In experiments on GaTe (P63/mmc), the smallest direct gap is 1.45 eV (film, optical transmission). A sheet of hexagonal GaTe (P63/mmc) (1 layer) was studied in DFT (LDA), where its computed direct gap E$_{g}$,dir equals 2.075 eV.

SnPbSSe (P3m1) was studied in PET-OMAD-S (machine-learned potential), where its lowest optical phonon frequency at Γ (imaginary shown as negative) equals 37.42 1/cm.

P at the O position (P$_{O}$) in 2H-CuScO$_{2}$ (doped with 6.25% phosphorus) was studied in DFT-PBEsol, where its lattice parameter along the a axis equals 3.217 Å, its unit-cell parameter c equals 11.29 Å, its d$_{avg}$ (doped site to nearest atom) equals 2.132 Å and its lattice volume change on a per-atom basis equals 0.567 %.

Within DFT-PBE, a (11$\bar{2}$0) slab of Ni$_{2}$SbTe$_{2}$ (P6$_{3}$/mmc) (3.9 Å thin film) is found to have a near-Fermi-level density of states (DOS, window half-width ≈ 0.4 eV) of 0.599 states/eV per atom.